Simulation summary

Task: estimate the SevenNet-l3i5 (machine-learned potential) result for Na3LiNb4O12 in R3.
Answer: bulk modulus 88 GPa

Task: estimate the SevenNet-l3i5+D3(BJ) (machine-learned potential) result for Si2SeS3 in C2, #5.
Answer: bulk modulus 28 GPa

Q: What does GFN1-xTB (tight binding) give for In3P2As in Cm, #8?
A: The bulk modulus is 62 GPa.

Task: estimate the PET-OMat-S (machine-learned potential) result for Cu4Ag2GaSn in Amm2.
Answer: bulk modulus 97 GPa

Q: What does MACE-MPA-0 (machine-learned potential) give for ScAlIn2O6 in R3, #146?
A: The bulk modulus is 170 GPa.

Q: What does r²SCAN give for CsSbO3 in Pm-3m?
A: The bulk modulus is 133 GPa.

Q: What does r²SCAN+D3(BJ) give for α-Sr (remark: doubtful: differences from other cells or methods may come from unequal k-meshes, smearings or other settings)?
A: The bulk modulus is 13 GPa.
Experiment gives it a bulk modulus of 12 GPa (fcc).

Q: What does PET-MAD-S 1.6 (machine-learned potential) give for Ag2CuAl2 in Immm, #71?
A: The bulk modulus is 96 GPa.

Q: What does MACE-MPA-0 (machine-learned potential) give for HfSnS4 in Imma, #74?
A: The bulk modulus is 42 GPa.

Task: estimate the GGA-PBEsol result for Ga3Al2As2Sb3 in Cm, #8.
Answer: bulk modulus 59 GPa

Q: What does PET-MAD-S 1.6 (machine-learned potential) give for TaNbN2 in P-6m2?
A: The bulk modulus is 258 GPa.

Task: estimate the GGA-PBE result for anatase-type ZrO2 in I4_1/amd, #141.
Answer: bulk modulus 173 GPa
Measurements on ZrO2 (phase not stated) find a bulk modulus of 212 GPa.

Task: estimate the PET-OMat-S (machine-learned potential) result for Nb2Cr2CN in P4mm, #99.
Answer: bulk modulus 256 GPa

Q: What does Stillinger-Weber (force field) give for Hg4Te3S in P-43m, #215?
A: The bulk modulus is 47 GPa.

Q: What does SevenNet-0 (machine-learned potential) give for Sc3Al2N5 in C2/m?
A: The bulk modulus is 247 GPa.

Task: estimate the MACE-MPA-0 (machine-learned potential) result for Fe4Ni in C2/m, #12.
Answer: bulk modulus 182 GPa
Experiment gives Fe0.8Ni0.2 (alloy, ε (hcp), P63/mmc) a bulk modulus of 171.8 GPa (high-pressure phase, extrapolated to zero pressure, diamond-anvil XRD).

Task: estimate the MACE-MPA-0 (machine-learned potential) result for Ge5Si4C3 in Cm, #8.
Answer: bulk modulus 102 GPa

Task: estimate the MACE-MPA-0 (machine-learned potential) result for Zr3TiGaAl3 in Pm, #6.
Answer: bulk modulus 108 GPa

Q: What does revPBE give for perovskite BaSnO3?
A: The bulk modulus is 118 GPa.
In experiments on BaSnO3 (Pm-3m), the bulk modulus is 145.8 GPa (polycrystal, 95% dense, ultrasonic pulse-echo).

Task: estimate the PET-OMAD-S (machine-learned potential) result for ZnCdAl4Se8 in C2, #5.
Answer: bulk modulus 38 GPa

Q: What does PET-OMat-S (machine-learned potential) give for BiTaNbGe2Sb in Imm2, #44?
A: The bulk modulus is 118 GPa.

Q: What does Stillinger-Weber (force field) give for Zn4Hg4S4TeSe3 in P3m1, #156?
A: The bulk modulus is 70 GPa.

Task: estimate the GGA-PBEsol result for L12 PtAu3 in Pm-3m, #221.
Answer: bulk modulus 202 GPa

Q: What does MACE-MPA-0 (machine-learned potential) give for MgCr2Se4 in Fd-3m?
A: The bulk modulus is 65 GPa.

Q: What does PET-MAD-S 1.6 (machine-learned potential) give for PtZnSn2 in P-3m1, #164?
A: The bulk modulus is 74 GPa.

Q: What does GGA-PBEsol give for RbAuIBr2 in P-1, #2?
A: The bulk modulus is 14 GPa.

Q: What does GGA-PBEsol give for In2GaAlAsP3 in Cm, #8?
A: The bulk modulus is 72 GPa.

Q: What does LDA give for ZnSnO3 in R32?
A: The bulk modulus is 184 GPa.

Task: estimate the GGA-PBEsol result for cubic SnTe.
Answer: bulk modulus 47 GPa
Measurements on SnTe (Fm-3m) find a bulk modulus of 43.5 GPa (cubic, 300 K).

Q: What does PBE+D3(BJ) give for LaOI in P4/nmm, #129?
A: The bulk modulus is 32 GPa.

Q: What does MACE-MPA-0+D3(BJ) (machine-learned potential) give for Cu2InAlO4 in P-3m1?
A: The bulk modulus is 137 GPa.

Task: estimate the GGA-PBE result for Hf2TiCN2 in P-3m1, #164.
Answer: bulk modulus 253 GPa